Computed values

Compound, Symmetry, Case, Method, Remark, Result, observed
Bi2O2Se, C2/c, -, GGA-PBEsol, -, volume per atom 19.3 Å³ per atom, Bi2O2Se (I4/mmm): volume 18.49 Å³/atom (diffraction)
Ag4Cu2AsPSe8, "C2, no. 5", -, B1WC, -, theoretical bandgap energy 0.75 eV, -
ZrTaC2, "Pmmn, no. 59", "(010) face, 4.6 Å thick film", HSE, doubtful: it includes the strain energy of another functional's geometry, surface energy per unit area 1.86 J/m^2, -
rock-salt ScSe, Fm-3m, "B substituting for Se, 1 in 16", GGA-PBEsol, -, "near-Fermi-level density of states (DOS, window half-width ≈ 0.4 eV) 0.566 states/eV per atom", -
WMn2Si, Fm-3m, "Mo substituting for W, 1 in 8", PET-OMAD-S (machine-learned potential), -, substitution energy 0.03 eV, -
LiSr4Bi3O12, "Im-3m, no. 229", -, MACE-MPA-0+D3(BJ) (machine-learned potential), -, VRH shear modulus G 52.24 GPa; Young's modulus E in the Hill approximation 132.2 GPa; single-crystal elastic constant C11 198.2 GPa; single-crystal elastic constant C12 42.00 GPa; single-crystal elastic constant C44 39.70 GPa; maximum zone-centre phonon frequency ω_max of the modelled cell 741.1 1/cm, -
MnCo4In, F-43m, "neutral Mn vacancy, 24-atom cell", r²SCAN, -, average outward displacement of the defect's nearest neighbors -0.005 Å; largest atomic shift in the host crystal 0.125 Å, -
SrMgCu2, "P6_3/mmc, no. 194", "neutral interstitial C (C_{i}), supercell size: 32 atoms", HSE, -, "near-Fermi-level density of states (DOS, window half-width ≈ 0.4 eV) 0.395 states/eV per atom", -
GaAl3N2As2, "P3m1, no. 156", "P-for-As substitution (PAs) (next to 4 Al), 1/8 substitution", r²SCAN, -, "near-Fermi-level density of states (DOS, window half-width ≈ 0.4 eV) 0.091 states/eV per atom", -
RhCo3, "Pm-3m, no. 221", "Au-for-Rh substitution (AuRh), 1/8 substitution", HSE, doubtful, total magnetic moment per cell 55.58 μ_B, -
CrPt6Cu, "Fm-3m, no. 225", "neutral antisite Cr on the Cu sublattice (CrCu), 32-atom cell, chemical potentials of the pure elements", PET-OMat-S (machine-learned potential), -, E_form -0.67 eV, -
potassium chromite, "P6_3/mmc, no. 194", "(11-20) face, 6.1 Å thick film", GGA-PBEsol, not the ground state, surface energy per unit area 0.98 J/m^2, -